Simulation summary

B3LYP run on scheelite-type PbWO4 (I41/a) finished: K_0 = 66 GPa; vs measured: bulk modulus = 64 GPa (scheelite type, 298 K, K' fixed at 4)
MS2 run on cubic antiperovskite MgNi3C finished: a = 3.781 Å; vs measured: a = 3.81 Å (powder)